First-principles data

formula & space group & system & method & remark & result & measured \\
\hline
CoBe$_{2}$CuO$_{4}$ & P-3m1 & temperature: 300 & Boltzmann equation in r2SCAN+U & - & average lattice thermal conductivity at room temperature (r2SCAN+U) 123.8 W m-1 K-1; r2SCAN+U BTE phonon thermal conductivity κ$_{ph}$ in the direction of poorest heat conduction at room temperature 60.48 W m-1 K-1; ratio of maximum to minimum directional lattice thermal conductivity at room temperature from the Boltzmann transport equation with r2SCAN+U 2.57; mean relative phonon linewidth at room temperature (BTE, r2SCAN+U) 0.36 %; coherence fraction κ$_{C}$/κ$_{L}$ at room temperature (r2SCAN+U, BTE) 0.17 % & - \\
In$_{2}$NaS$_{3}$ & Immm & - & r2SCAN+rVV10 & - & formation energy from the elements -0.92 eV atom⁻¹ & - \\
Zn$_{2}$La & Imma & - & DFT-r2SCAN & - & magnetic moment 0.00 μB/atom & - \\
Mg$_{2}$GeS$_{4}$ & Fd-3m & - & r2SCAN+rVV10, averaged at 300 K & - & mean hole effective mass m$_{h}$* 0.98 m_0 & - \\
(110)-oriented PdTl$_{2}$As$_{4}$Se$_{6}$S$_{2}$ surface & C2/m & - & r2SCAN+rVV10 & - & IP 5.39 eV & - \\
PdCuO$_{2}$ & Pmmm & double counting: following, kelvin: 600 & r2SCAN+DMFT at 600 K, paramagnetic & - & DMFT long-time local moment along one axis in the paramagnetic state, maximum over sites 0.83 Bohr magnetons & - \\
Pb$_{2}$In$_{4}$Cd$_{2}$Mn & P-1 & - & DFT-r2SCAN & - & maximum local magnetic moment 4.16 Bohr magnetons; J$_{s}$ 0.00 T; unsigned degree of spin polarisation at E$_{F}$ 0.00 %; energy of the lowest non-ferromagnetic order relative to the ferromagnetic state -13 meV per magnetic atom & - \\
β-CrPO4 & Cmcm & - & r2SCAN+U & - & volume per atom 10.3 Å³/atom & CrPO4 (Imma): volume = 11.74 Å³/atom (diffraction) \\
YGeSbTe$_{4}$ & Pnma & - & DFT-HSE06 & - & calculated band gap 0.80 eV & - \\
SrC$_{6}$H & P-6m2 & - & DFT-r2SCAN & - & magnetic moment 0.00 μB/atom & - \\
M-samarium tantalate & - & - & DFT-r2SCAN & 4f moments left out & magnetic moment 0.00 μB/atom & - \\
tetragonal HgGa$_2$GeP$_4$ & I$\bar{4}$2m, #121 & temperature: 300, grain: 50 & Boltzmann equation in PET-MAD, on a structure that the potential relaxed and DFT didn't & - & average lattice thermal conductivity at room temperature for a grain size of 50 nm (BTE, machine-learning potential) 4.21 W m-1 K-1 & - \\
LiRhO2 & I41/amd & - & DFT-r2SCAN & - & bulk modulus K 159 GPa & - \\
IrTcSi$_{3}$ & P-4c2 & - & DFT-r2SCAN & - & G 126 GPa; E 319 GPa & - \\
strontium tungstate & I4$_{1}$/amd & - & r2SCAN+rVV10 & - & volume per atom 16.7 Å³/atom & - \\
AlB2-type MgB2 & P6/mmm & - & isotropic Eliashberg theory in r2SCAN & - & T$_{c}$ (isotropic Migdal–Eliashberg) 15.3 K & superconducting temperature = 39 K (maximum Tc) \\
cubic antiperovskite SnBa$_{3}$O & - & - & Boltzmann transport at a constant relaxation time (r2SCAN's bands fitted to HSE06's, with spin-orbit coupling) & - & thermopower at room temperature for electron doping of 10²⁰ cm⁻³ within the constant scattering time approximation -70 μV K⁻¹; inertial (conductivity) effective mass at room temperature with 10²⁰ holes/cm³ 0.21 m_0; S (p-type, 10²⁰ cm⁻³, 300 K, constant τ) 47 μV K⁻¹; best-to-worst-axis S²σ ratio at room temperature, at the electron concentration that maximises the best-axis S²σ 1.0; peak σS² along the most favourable axis relative to σS² along the least favourable axis at equal p-type doping (300 K) 1.0; complexity factor (n-type, 10²⁰ carriers/cm³, 300 K) 2.6 & - \\
MgBiBa$_{2}$O$_{6}$ & Fm-3m & - & r2SCAN+rVV10 & - & volume per atom 14.3 Å³/atom & - \\
Sn$_{7}$Te$_{3}$S$_{10}$Cl$_{8}$ & P1 & - & r2SCAN+rVV10 & - & formation energy from the elements -0.67 eV atom⁻¹ & - \\
palladium ditelluride & Pa-3 & - & DFT-r2SCAN & - & volume per atom 24.7 Å³/atom & PdTe2 (P-3m1): volume = 23.90 Å³/atom (113 K, diffraction) \\
FeF5 & I4/m & - & r2SCAN+U & - & volume per atom 13.0 Å³/atom & - \\
PdBa & P6$_{3}$/mmc & - & r2SCAN, for the best-conducting or the mean polarisation & above a zero of ε1 at 1.30 eV that is too damped to count & first plasmon energy E$_{p}$ (best-conducting or mean polarisation) 8.24 eV & - \\
TiRh$_{2}$MgO$_{6}$ & R3 & temperature: 300 & Boltzmann equation in PET-MAD, on a structure that the potential relaxed and DFT didn't & - & relative coherence contribution to the lattice thermal conductivity at room temperature (BTE, machine-learned potential) 1.82 %; 4-phonon scattering normalised by total scattering for heat-transporting modes at room temperature (phonon Boltzmann equation, MLFF) 3.4 %; phonon mean free path at 50% cumulative lattice thermal conductivity at room temperature (BTE, machine-learning potential) 69.6 nm; MLIP lattice thermal conductivity in the a direction at room temperature from the phonon BTE 14.96 W m-1 K-1; BTE-calculated LTC along the b axis at room temperature using a machine-learning force field (MLFF) 14.96 W m-1 K-1; c-axis κ$_{lat}$ at room temperature from Boltzmann transport with a machine-learned force field 17.62 W m-1 K-1 & - \\
Ac$_{4}$La$_{2}$O$_{6}$Te$_{3}$ & Fmmm & - & r2SCAN+rVV10 & - & magnetic moment 0.00 μB/atom & - \\